BaCuSi2P3 [P21/m] was studied in DFT-r2SCAN, where its length of lattice vector a equals 4.557 Å, its unit-cell edge length b equals 10.20 Å and its lattice constant c equals 6.965 Å.
Pd9 Pt1 Zn2 [P4/mmm, No. 123] was studied in DFT-r2SCAN, where its length of lattice vector a equals 3.879 Å and its lattice constant c equals 11.69 Å.
Ba substituting for La in LaGa2Al2 [I4/mmm] (1 in 9) was studied in DFT-r2SCAN, where its length of lattice vector a equals 4.306 Å, its lattice constant c equals 11.06 Å, its average of the 16 shortest interatomic distances from the doping site equals 3.434 Å and its change in cell volume per atom equals 1.101 %.
Within DFT-r2SCAN, the Ag(In) defect in In1 Rh7 [Fm-3m, No. 225] (1/4 substitution) is found to have a length of lattice vector a of 7.702 Å, an average of the 12 shortest interatomic distances from the doping site of 2.715 Å and a change in cell volume per atom of -0.422 %.
Be17 Hf2 [R-3m, No. 166] was studied in DFT-r2SCAN, where its length of lattice vector a equals 7.468 Å and its lattice constant c equals 10.89 Å. Measurements on Be17 Hf2 (R-3m) find a = 7.494, c = 10.93 Å (Nb2Be17 type).
Zr substituting for Hf (site 1 of 2) in Hf5TiN6 [R32] (1 in 20) was studied in DFT-r2SCAN, where its length of lattice vector a equals 5.393 Å, its lattice constant c equals 16.18 Å, its average of the 6 shortest interatomic distances from the doping site equals 2.274 Å and its change in cell volume per atom equals 0.162 %.
Within DFT-PBEsol, V11Ru [C2/m] is found to have a length of lattice vector a of 7.254 Å, a unit-cell edge length b of 12.48 Å and a lattice constant c of 4.193 Å.
Within DFT-PBEsol, Cs2 Hg3 I8 [P1, No. 1] is found to have a length of lattice vector a of 7.342 Å, a unit-cell edge length b of 7.697 Å and a lattice constant c of 11.53 Å.
The C(N) defect in Ca2 N1 Sr1 Zn1 [Pmmm, No. 47] (1/6 substitution) was studied in DFT-r2SCAN, where its length of lattice vector a equals 4.893 Å, its unit-cell edge length b equals 4.900 Å, its lattice constant c equals 5.297 Å, its average of the 6 shortest interatomic distances from the doping site equals 2.580 Å and its change in cell volume per atom equals 1.866 %.
Within DFT-r2SCAN, I substituting for Te in Nb3Te [Pm-3n] (1 in 8) is found to have a length of lattice vector a of 5.270 Å, an average of the 12 shortest interatomic distances from the doping site of 2.956 Å and a change in cell volume per atom of 0.052 %.
Within DFT-r2SCAN, Mg2 Si1 Sn1 Sr1 [I4mm, No. 107] is found to have a length of lattice vector a of 4.632 Å and a lattice constant c of 11.79 Å.
Within DFT-r2SCAN, the P(S) defect (next to 4 Cd and 2 Mg) in ordered Mg₀.₅Cd₀.₅S [Pmmn, No. 59] (1/16 substitution) is found to have a length of lattice vector a of 3.788 Å, a unit-cell edge length b of 5.322 Å, a lattice constant c of 7.577 Å, an average of the 6 shortest interatomic distances from the doping site of 2.670 Å and a change in cell volume per atom of 0.290 %.
Within DFT-r2SCAN, In1 Pd1 Pt1 Y1 [F-43m, No. 216] is found to have a length of lattice vector a of 6.752 Å, a D_calc of 10.90 g cm⁻³, an avg. NN distance rNN of 2.924 Å and a separation of the closest pair of atoms of 2.924 Å.
Within DFT-PBEsol, Fe3 Ga2 [R-3m, No. 166] is found to have a length of lattice vector a of 4.039 Å and a lattice constant c of 12.77 Å.
The Lu(La) defect in Ir1 La1 Y1 Zn1 [F-43m, No. 216] (1/8 substitution) was studied in DFT-PBEsol, where its length of lattice vector a equals 7.023 Å, its average of the 8 shortest interatomic distances from the doping site equals 2.911 Å and its change in cell volume per atom equals -1.357 %.
Within DFT-r2SCAN, C1 Cr2 N3 W2 [P-6m2, No. 187] is found to have a length of lattice vector a of 2.792 Å and a lattice constant c of 10.92 Å.
Al3 As2 In1 Sb2 [P-4m2, No. 115] was studied in DFT-r2SCAN, where its length of lattice vector a equals 4.268 Å and its lattice constant c equals 12.05 Å.
Within DFT-r2SCAN, Ga substituting for Ru in NbRu2Al [Fm-3m] (1 in 16) is found to have a length of lattice vector a of 6.162 Å, an average of the 8 shortest interatomic distances from the doping site of 2.701 Å and a change in cell volume per atom of 0.355 %.
Within DFT-r2SCAN, the Ga(Si) defect in Ca1 Mn1 Ru1 Si2 [I-4m2, No. 119] (1/10 substitution) is found to have a length of lattice vector a of 4.007 Å, a lattice constant c of 10.52 Å, an average of the 5 shortest interatomic distances from the doping site of 2.511 Å and a change in cell volume per atom of 0.939 %.
Zn substituting for Pt (next to 4 Mg and 8 Pt) in MgPt6Ga [P4/mmm] (1 in 24) was studied in DFT-r2SCAN, where its length of lattice vector a equals 3.933 Å, its lattice constant c equals 7.766 Å, its average of the 12 shortest interatomic distances from the doping site equals 2.771 Å and its change in cell volume per atom equals -0.153 %.
half-Heusler MnPtSn [F-43m, No. 216] was studied in DFT-r2SCAN, where its length of lattice vector a equals 6.202 Å, its D_calc equals 10.27 g cm⁻³, its avg. NN distance rNN equals 2.686 Å and its average distance from Pt to its 8 nearest neighbors equals 2.686 Å. Experiment gives MnPtSn (F-43m) a = 6.25 Å (cubic half-Heusler, 300 K, powder XRD).
Cl1 Te2 Th1 Tl1 [P-1, No. 2] was studied in DFT-r2SCAN, where its length of lattice vector a equals 4.528 Å, its unit-cell edge length b equals 9.302 Å and its lattice constant c equals 9.663 Å.
Sb substituting for Bi (next to 6 Hf) in Hf3ZrBi2P2 [P3m1] (25% Sb) was studied in DFT-r2SCAN, where its length of lattice vector a equals 3.838 Å, its lattice constant c equals 13.34 Å, its average of the 6 shortest interatomic distances from the doping site equals 2.931 Å and its change in cell volume per atom equals -0.826 %.
Al3 Fe2 Mn1 [P4/mmm, No. 123] was studied in DFT-PBEsol, where its length of lattice vector a equals 2.847 Å, its lattice constant c equals 8.768 Å, its D_calc equals 5.783 g cm⁻³, its avg. NN distance rNN equals 2.463 Å and its separation of the closest pair of atoms equals 2.437 Å.
Within DFT-r2SCAN, Ru substituting for Ti in Ti2NbVO8 [Immm] (1 in 8) (remark: doubtful) is found to have a length of lattice vector a of 5.949 Å, a unit-cell edge length b of 6.552 Å, a lattice constant c of 6.585 Å, an average of the 6 shortest interatomic distances from the doping site of 2.015 Å and a change in cell volume per atom of -0.124 %.
Within DFT-HSE06, Ga substituting for Al in MgAlNO [Pca21] (6.25% Ga) is found to have a length of lattice vector a of 5.528 Å, a unit-cell edge length b of 6.357 Å, a lattice constant c of 5.065 Å, an average of the 4 shortest interatomic distances from the doping site of 1.925 Å and a change in cell volume per atom of 0.321 %.
Within DFT-r2SCAN, Nb substituting for Zr in Zr2Rh2Ag [P4/mbm] (1 in 12) is found to have a length of lattice vector a of 7.531 Å, a lattice constant c of 3.178 Å, an average of the 6 shortest interatomic distances from the doping site of 2.663 Å and a change in cell volume per atom of -0.668 %.
Within DFT-PBEsol, Co1 Ni3 Sc4 [P4/mmm, No. 123] is found to have a length of lattice vector a of 3.096 Å and a lattice constant c of 12.56 Å.
A sheet of MoReS4 was studied in DFT-r2SCAN, where its length of lattice vector a equals 3.110 Å, its unit-cell edge length b equals 11.38 Å and its z_max − z_min of the atomic positions equals 3.197 Å.
The F(O) defect (2-fold site) in Ca1 H4 O4 P2 [C2/c, No. 15] (1/16 substitution) was studied in r²SCAN+D3(BJ), where its length of lattice vector a equals 15.08 Å, its unit-cell edge length b equals 5.641 Å, its lattice constant c equals 6.463 Å, its mean dopant–nearest-neighbour distance equals 1.887 Å and its change in cell volume per atom equals 0.045 %.
Al2 Ga1 Te3 [C2/m, No. 12] was studied in r²SCAN+D3(BJ), where its length of lattice vector a equals 17.88 Å, its unit-cell edge length b equals 4.085 Å, its lattice constant c equals 10.67 Å, its D_calc equals 4.486 g cm⁻³, its avg. NN distance rNN equals 2.574 Å and its lattice angle β of the conventional cell equals 105.6 °.
Within DFT-r2SCAN, La2Pd6Al [R-3m] is found to have a length of lattice vector a of 5.827 Å, a lattice constant c of 17.55 Å, a D_calc of 9.109 g cm⁻³, an avg. NN distance rNN of 2.590 Å and a separation of the closest pair of atoms of 2.481 Å.